Simulation summary

* pyrite PdSe2: PBEsol lattice parameter a 6.153 Å, density 7.538 g/cm³, avg. NN distance r_NN 2.492 Å, minimum first-shell coordination distance d_min of Pd 2.571 Å, d_max from Pd to its first coordination shell 2.571 Å; vs experiment: PdSe2 (distorted pyrite-type orthorhombic, Pbca): density 6.77 g/cm³
* monoclinic ordered In0.5Al0.5N [#8], under uniaxial strain of +3.6% in the [010] direction: r2SCAN lattice parameter a 12.08 Å, unit cell dimension b 3.425 Å, c 7.841 Å, density 5.406 g/cm³, avg. NN distance r_NN 1.961 Å, minimum first-shell coordination distance d_min of Al 1.874 Å
* monoclinic Sc2AlN3 [#12], under uniaxial strain of -3% in the [100] direction: PBEsol lattice parameter a 15.47 Å, unit cell dimension b 3.084 Å, c 5.382 Å, density 4.333 g/cm³, avg. NN distance r_NN 2.116 Å, minimum first-shell coordination distance d_min of N 2.066 Å
* MoReS3Se [P-6m2], +2% biaxial strain in the (0001) plane: PBE+D3(BJ) lattice parameter a 3.201 Å, c 24.29 Å, density 7.048 g/cm³, avg. NN distance r_NN 2.424 Å, minimum first-shell coordination distance d_min of S 2.368 Å, d_max from S to its first coordination shell 2.414 Å
* hexagonal TiV2AlC2 [#194]: PBE lattice parameter a 2.967 Å, c 18.09 Å
* MnP-type FeAs [Pnma], -1.5% biaxial strain in the (001) plane: PBEsol lattice parameter a 5.302 Å, unit cell dimension b 3.171 Å, c 6.036 Å, density 8.559 g/cm³, avg. NN distance r_NN 2.294 Å, minimum first-shell coordination distance d_min of Fe 2.294 Å; vs experiment: FeAs (Pnma): a = 5.44, b = 3.371, c = 6.026 Å (diffraction, on the paper's own axes); unstrained FeAs (orthorhombic, Pnma): density 7.85 g/cm³
* FeIn2S4 [Fd-3m], no spin: PBEsol lattice parameter a 10.34 Å, density 4.975 g/cm³, avg. NN distance r_NN 2.280 Å; vs experiment: FeIn2S4 (indite, Fd-3m): density 4.67 g/cm³ (calculated from X-ray cell); FeIn2S4 (spinel, Fd-3m): a = 10.598 Å
* hexagonal Ti5Ga4 [#193], under uniaxial strain of +2% in the [0001] direction: r2SCAN lattice parameter a 7.797 Å, c 5.507 Å, density 5.936 g/cm³, avg. NN distance r_NN 2.647 Å, minimum first-shell coordination distance d_min of Ga 2.606 Å, d_max from Ga to its first coordination shell 2.852 Å; vs experiment: unstrained Ti5Ga4 (Ti5Ga4 type, P63/mcm): a = 7.861, c = 5.452 Å
* KLaRu2O6 [Amm2], +4.5% biaxial strain in the (001) plane: PBEsol lattice parameter a 7.686 Å, unit cell dimension b 3.361 Å, c 9.701 Å, density 6.310 g/cm³, avg. NN distance r_NN 2.114 Å, minimum first-shell coordination distance d_min of O 1.903 Å
* Sn2S3Se, sheet: PBEsol lattice parameter a 3.684 Å, unit cell dimension b 6.374 Å, avg. NN distance r_NN 2.591 Å, out-of-plane distance between the outermost atoms 3.094 Å
* monoclinic La2Y2N3F3 [#6], under uniaxial strain of +0.8% in the [001] direction: PBE lattice parameter a 6.466 Å, unit cell dimension b 3.726 Å, c 7.201 Å, density 5.318 g/cm³, avg. NN distance r_NN 2.334 Å, minimum first-shell coordination distance d_min of F 2.297 Å
* trigonal TiSnS3Te [#156], -0.5% equibiaxial strain in (0001): PBE+D3(BJ) lattice parameter a 3.588 Å, c 12.00 Å, density 4.845 g/cm³, avg. NN distance r_NN 2.546 Å, minimum first-shell coordination distance d_min of Sn 2.560 Å, d_max from Sn to its first coordination shell 2.565 Å